[LDA] RbSiH3 in P21/m, (100) surface, 13.8 Å film: ionization potential (IP) = 4.64 eV
[r2SCAN] ordered In₀.₇₅Ga₀.₂₅Se₀.₇₅S₀.₂₅, 2D sheet (remark: doubtful): ionization potential (IP) = 6.12 eV
[r2SCAN+D3(BJ)] MgY₂HfO₆ in P2₁/c, (010) face, 8.5 Å thick film: ionization potential (IP) = 6.03 eV
[r2SCAN] AgP2VS6, sheet (remark: not the ground state): ionization potential (IP) = 6.10 eV
[PBEsol] ordered Ga₁.₅Al₀.₅Se₀.₅Te₂.₅ in Cm, (010) face, 4.1 Å thick film: ionization potential (IP) = 5.46 eV
[PBEsol] SrSnO₃ in Cmcm, (110) face, 6.1 Å thick film: ionization potential (IP) = 5.66 eV [measured: SrSnO3 (Pnma): ionisation energy = 8.024 eV (film, 11 nm, in situ UPS)]
[HSE06] Mo₂N₃ in Cm, (010) face, 8.5 Å thick film: ionization potential (IP) = 4.44 eV
[LDA] RbIF, (101) surface slab, about 8 Å thick, orientation given in the ordered crystal's axes, with cesium in place of the outermost rubidium: ionization potential (IP) = 4.17 eV
[HLE17] ordered Cs₀.₅K₀.₅C in Pnma, (010) face, 11.7 Å thick film: ionization potential (IP) = 4.33 eV
[PBEsol] InGa₂N₂As in P3m1, (11-20) face, 5.3 Å thick film: ionization potential (IP) = 4.97 eV
[mTASK] In2S3 in Cm, sheet, 2 layers (remark: doubtful): ionization potential (IP) = 6.76 eV
[r2SCAN+D3(BJ)] In₃Ga₃SeTe₅ in Cm, 2D sheet, 1-layer slab (remark: doubtful): ionization potential (IP) = 5.30 eV
[HSE06] BaTlAs in P3m1, (11-20) face, 6.9 Å thick film: ionization potential (IP) = 3.48 eV
[HSE06] Tl₅InS₄ in C2/m, 2D sheet, 2-layer slab: ionization potential (IP) = 4.87 eV
[MS-PBEl] Au₄Si, (110) surface slab, ~8 Å thick, outermost Au replaced by Cu: ionization potential (IP) = 4.72 eV
[r2SCAN+D4] LiGaSi2O6 in C2/c, (001) surface, 7.4 Å film: ionization potential (IP) = 6.52 eV
[r2SCAN] BaAg₂Te₂ in Pnma, (010) face, 9.2 Å thick film: ionization potential (IP) = 4.42 eV
[r2SCAN+D3(BJ)] Cs2CaI4 in I4/mmm, (100) surface, 15.1 Å film: ionization potential (IP) = 5.67 eV
[PBEsol] Rb2NaRhBr6, (10-10) film, about 13 Å thick (on the ordered crystal's own axes), with Tl for the outermost Rb: ionization potential (IP) = 5.81 eV
[r2SCAN] AcZn₂VN₄ in I-42m, (100) face, 5.3 Å thick film: ionization potential (IP) = 4.75 eV
[HSE12s] Pb4SnSe4Te in Cm, (010) surface, 8.7 Å film: ionization potential (IP) = 4.81 eV
[PBEsol] Ba₂MgS₂I₂ in I4/mmm, (100) face, 5.0 Å thick film: ionization potential (IP) = 5.50 eV
[r2SCAN] BaRhBiO₆ in P312, (11-20) face, 10.8 Å thick film: ionization potential (IP) = 6.09 eV
[r2SCAN] Bi₂S₂Se, 2D sheet: ionization potential (IP) = 6.64 eV
[r2SCAN] Tl₂MnSnCl₆ in R-3, (11-20) face, 11.1 Å thick film (remark: not the ground state): ionization potential (IP) = 5.83 eV
[AM05] RbNaPb2As2 in P3m1, (11-20) surface, 10.7 Å film: ionization potential (IP) = 3.06 eV
[r2SCAN] Rb₂LiAlH₆ in Fm-3m, (110) face, 8.4 Å thick film: ionization potential (IP) = 4.47 eV
[HSE06] monoclinic La₂CoMnO₆, (010) face, 8.1 Å thick film: ionization potential (IP) = 6.20 eV
[PBEsol] ordered In₀.₅Ga₀.₅P₀.₂₅Sb₀.₇₅ in P3m1, (11-20) face, 10.8 Å thick film: ionization potential (IP) = 4.74 eV
[HSE06] HfO₂ in Pmn2₁, (100) face, 3.4 Å thick film: ionization potential (IP) = 8.26 eV
[LDA] Al₂BP₃, (100) surface slab, about 7 Å thick, orientation given in the ordered crystal's axes, with antimony in place of the outermost phosphorus: ionization potential (IP) = 5.10 eV
[HSE06] zircon-type LuVO4 in I41/amd, (100) surface, 10.5 Å film: ionization potential (IP) = 8.42 eV